Computed values

## chromium(III) bromide (CrBr3) (R-3)
HSEsol results
largest local magnetic moment (spin contribution): 3.114 μ_B
lab value: ordered moment 2.74 μB (rhombohedral layered, for Cr, 6 K, neutron powder diffraction)